With PET-OMat-S (machine-learned potential), we obtain for PtNi3Al4 (#139) a bulk modulus B0 of 164 GPa.
With DFT-HSE06, we obtain for the (010) surface plane of La5PAs4 (#71) (6.1 Å thick) (remark: doubtful: this k-mesh is coarse for a metal) an electron affinity χ of 3.42 eV.
Calculations on a (110)-oriented film of RuNi2Cu2Al5 (≈8-Å-thick layer, indices in the ordered crystal's lattice basis) with DFT-PBEsol yield a calculated energy band gap of 0.00 eV.
Calculations on the (11-20) surface plane of NiAl6 (#148) (11.0 Å thick) with DFT-PBEsol yield a γ_surf of 1.11 J/m^2.
With DFT-r2SCAN, we obtain for P substituting for S (site 2 of 5) in MgCd4S5 (Cm) (1 in 15) a unit cell dimension a of 7.143 Å, a b of 4.169 Å, a lattice parameter c of 16.88 Å, an average of the 4 shortest interatomic distances from the doping site of 2.557 Å and a relative change in mean atomic volume of 0.436 %.
With DD-RSH-CAM, we obtain for CuZn2P2O8 (#2) (remark: doubtful) a calculated largest eigenvalue gap in the neighborhood of the Fermi level of 7.377 eV.
With DFT-PBEsol, we obtain for the (010) surface of Ag2Al (Cm) (4.4 Å film) a γ_surf of 1.26 J/m^2.
With DFT-HSE06, we obtain for the (11-20) surface plane of Cd4HgS4Se (#160) (8.3 Å thick) an average nearest-neighbour interatomic distance of 2.497 Å, a slab thickness between the outermost nuclei of 7.012 Å and a minimum distance between any two atoms of 2.465 Å.
Calculations on the (100) surface plane of BaPtIn3 (#129) (4.8 Å thick) with r2SCAN+SOC yield a vacuum work function of 3.16 eV.
Calculations on the (11-20) surface plane of Sc2SbSe (#187) (7.9 Å thick) with DFT (LDA) yield an electronic density of states near the Fermi level (within about 0.2 eV) of 0.713 states/eV per atom.
Calculations on the (11-20) surface plane of Hf2ZrNbN3 (#160) (6.3 Å thick) with DFT-r2SCAN yield a γ_surf of 2.29 J/m^2.
With DFT-PBEsol, we obtain for CuCr2Se4 (#141) an electronic density of states near the Fermi level (within about 0.4 eV) of 0.343 states/eV per atom, a spin polarization near EF of 66.67 % and a maximum site-projected spin moment of 2.753 μ_B. As measured, CuCr2Se4 (Fd-3m) has an ordered moment of 2.64 μB (single crystal, for Cr, polarized neutron diffraction).
With HISS, we obtain for the (010) surface of HfCo6Ga5 (Cmmm) (18.3 Å film) a net spin moment of 0.66 μ_B/atom.
With DFT (LDA), we obtain for the (001) surface of CoNiSi (Pnma) (7.0 Å film) an electronic density of states near the Fermi level (within about 0.2 eV) of 0.840 states/eV per atom.
With DFT-PBEsol, we obtain for the (100) surface of CaAlSi (I41md) (6.3 Å film) a vacuum work function of 3.80 eV.
Calculations on Hg4Sr3ZnO8 (R-3m) with PBE0 (remark: doubtful: it includes the strain energy of another functional's geometry) yield an excess enthalpy over a mechanical mixture of R-3m HgZnO2 and R-3m HgSrO2 of 58.65 meV/atom.